Simulation summary

Formula, Symmetry, Case, Functional, Result, experimental value
hexagonal NaHgP, #186, -, DFT-PBEsol, average volume per atom 25 Å³/atom, -
CaCoNiAs2, I-4m2, -, DFT (LDA), electronic density of states near the Fermi level (within about 0.2 eV) 0.880 states/eV per atom; DOS spin polarization near E_F -21.54 %; maximum local spin moment 0.368 Bohr magnetons, -
FeCo2CSn, P4/mmm, -, DFT-PBEsol, net magnetization 0.5 μB per atom, -
ZB InP, -, "+2.4% shear, axes [110] and [001]", DFT-r2SCAN, lowest zone-center optical phonon frequency (negative if imaginary) 293.4 cm⁻¹, -
YZrS2, R-3m, at 12 GPa, DFT-PBE, electronic density of states near the Fermi level (within about 0.2 eV) 0.429 states/eV per atom; avg. Fermi velocity v_F 7.916 10⁵ m/s, -
hexagonal Si4C3Ge, #186, -4.5% uniaxial deformation along [0001], DFT-PBEsol, elastic strain energy 33.47 meV per atom; uniaxial normal stress (compression negative) -18.81 GPa, -
monoclinic Pt2GeSi, #11, "ε_biax = +1.5% in the (010) plane, all other strains zero", DFT-PBE, electronic density of states near the Fermi level (within about 0.2 eV) 0.288 states/eV per atom; elastic strain energy 7.032 meV per atom; ⟨σ_∥⟩ (tension positive) 4.622 GPa, -
trigonal Hf3Zr3C4, #156, -, r2SCAN+rVV10, electronic density of states near the Fermi level (within about 0.2 eV) 0.215 states/eV per atom, -
alpha-rhombohedral B, -, +3% uniaxial deformation along [1-100], GW (G₀W₀@PBE), computed bandgap energy 2.0 eV, "unstrained B (phase not stated): band gap = 1.6 eV (298 K, indirect)"
fcc Al, -, -, DFT-r2SCAN, average volume per atom 16 Å³/atom, volume = 16.60 Å³/atom (diffraction)
CoCrO4, Cmcm, +0.8% biaxial strain in the (010) plane, DFT-PBE, average volume per atom 12 Å³/atom, unstrained CoCrO4 (Cmcm): volume = 11.92 Å³/atom (diffraction)
Ca2Cu6P5, I4/mmm, -, DFT-PBE, length of lattice vector a 4.015 Å; lattice parameter c 24.64 Å; density 5.153 g/cm³; mean NN distance 2.448 Å; shortest center-to-vertex distance in the Ca coordination polyhedron 3.035 Å; distance from calcium to the furthest atom in its first coordination sphere 3.195 Å, "a = 4.017, c = 24.663 Å (tetragonal, single and double Cu-P layers, 300 K, powder XRD)"
tetragonal TaGeSi, #107, -, DFT-PBE, average volume per atom 16 Å³/atom, -
orthorhombic Pt3Cu, #47, P = 10 GPa, DFT-PBE, length of lattice vector a 2.732 Å; length of lattice vector b 3.846 Å; lattice parameter c 5.425 Å; density 18.90 g/cm³; mean NN distance 2.673 Å; shortest center-to-vertex distance in the Cu coordination polyhedron 2.703 Å, -
rhombohedral BiSbSe2Te, #160, -, DFT-HSE06, computed bandgap energy 0.7 eV, "BiSbSe2Te (alloy, R-3m): band gap = 0.16 eV (300 K, onset of infrared transmittance)"
trigonal WMoS2Se2, #156, "biaxial ε_∥ = +3%, (0001) plane", PBE+D3(BJ), elastic strain energy 24.93 meV per atom; ⟨σ_∥⟩ (tension positive) 6.946 GPa, -